Compound & Symmetry & System & Method & Volume [Å^3/atom] & measured \\
\hline
HfP2 & P6/mmm & - & rev-vdW-DF2 & 16.2 & - \\
C7Hf3Si4 & R3m & - & r2SCAN+rVV10+SOC & 12.6 & - \\
Al3As2Sb & P3m1 & - & r2SCAN & 25.0 & - \\
Cu2S3Si & Cmc21 & - & r2SCAN & 17.4 & - \\
Ga6LaSi & P4/mmm & - & HSE06 & 19.9 & - \\
SSeTe4Zn6 & I222 & (010)-plane biaxial strain: -1.6% & PET-OMat-S+D3(BJ) (machine-learned potential) & 22.7 & - \\
Si4C3Ge & I-42m & at 5 GPa & r2SCAN & 12.2 & - \\
Ca2CuIn & P4/mmm & - & PET-OMat-S (machine-learned potential) & 25.5 & - \\
Co2P2Y & Fmmm & - & r2SCAN & 13.8 & - \\
AsCu2 & Fm-3m & - & GAM & 16.3 & AsCu2 (P4/nmm): volume = 14.21 Å³/atom (diffraction) \\
O3SrZr & P21/m & - & PBEsol & 18.3 & O3SrZr (Pnma): volume = 13.79 Å³/atom (diffraction) \\
Mg3Se4Zn & R-3m & under an applied pressure of 7.5 GPa & r2SCAN & 18.3 & - \\
FeCo2AlC & P4/mmm & +2% biaxial strain in the (100) plane & r2SCAN & 10.8 & - \\
CrMnNb2 & Fm-3m & - & HSEsol & 13.9 & - \\
LiZnN & R3m & - & LDA & 10.7 & LiZnN (F-43m): volume = 9.67 Å³/atom (diffraction) \\
Ag4Pd5 & I4/mmm & - & HSE06 & 16.0 & - \\
Ag3NaSe4Zr & P-43m & (111)-plane biaxial strain: +1% & r2SCAN & 28.2 & - \\
Al4CuMo & I4/mmm & - & PET-MAD-S 1.6 (machine-learned potential) & 17.5 & - \\
Se5TeTi3 & P31m & - & rVV10 & 23.5 & - \\
CdZn3Se3Te & Cm & - & PET-OMAD-S (machine-learned potential) & 25.2 & - \\
Ta3W2Zr & P4/mmm & - & PET-OMAD-S (machine-learned potential) & 17.6 & - \\
C3GeSi5Sn3 & Cm & - & PET-OMAD-S (machine-learned potential) & 18.0 & - \\
CGaNb2 & R3m & - & r2SCAN & 14.4 & - \\
HgMgTe2 & I-42d & under an applied pressure of 2 GPa & r2SCAN & 33.0 & - \\